DFT results

According to DFT-r2SCAN, Be2SSe (P-4m2) has a V/N of 15.8 Å³ per atom.

According to SevenNet-0 (machine-learned potential), ordered In$_{1.5}$Al$_{0.5}$Se$_{3}$ (R3) (under biaxial strain of +1.5% in the (0001) plane) has a V/N of 25.6 Å³ per atom.

At the DFT-PBEsol level, NaScOsH$_{6}$ (F$\bar{4}$3m) shows a V/N of 8.4 Å³ per atom.

According to r2SCAN+D3(BJ), Mg2Cd3ZnO6 (C2) has a V/N of 16.8 Å³ per atom.

At the PET-OMat-S (machine-learned potential) level, SrNi2In2 (I4/mmm) shows a V/N of 21.2 Å³ per atom.

At the DFT-r2SCAN level, ordered Sn$_{0.9}$Si$_{0.1}$ (R3m) (under biaxial strain of +3% in the (0001) plane) shows a V/N of 35.3 Å³ per atom.

At the DFT-PBEsol level, Mg5S4Te (I-4m2) (-1% biaxial strain in the (001) plane) shows a V/N of 24.3 Å³ per atom.

At the Stillinger-Weber (force field) level, ordered Cd$_{0.5}$Hg$_{0.5}$Se (Cm) shows a V/N of 27.9 Å³ per atom.

At the MACE-MPA-0 (machine-learned potential) level, NaLi$_{2}$N (I$\bar{4}$m2) shows a V/N of 14.4 Å³ per atom. When NaLi2N (Cmmm) is measured, the volume is 13.53 Å³/atom (diffraction).

At the SCAN+rVV10 level, NbSe2 (P63/mmc) shows a V/N of 24.1 Å³ per atom. Measurements on it find a volume of 21.44 Å³/atom (diffraction).

At the TPSS level, ordered CdS$_{0.75}$Se$_{0.25}$ (P3m1) shows a V/N of 27.0 Å³ per atom.

According to DFT-HSE06, kesterite Ag2GeS4Zn has a V/N of 21.8 Å³ per atom.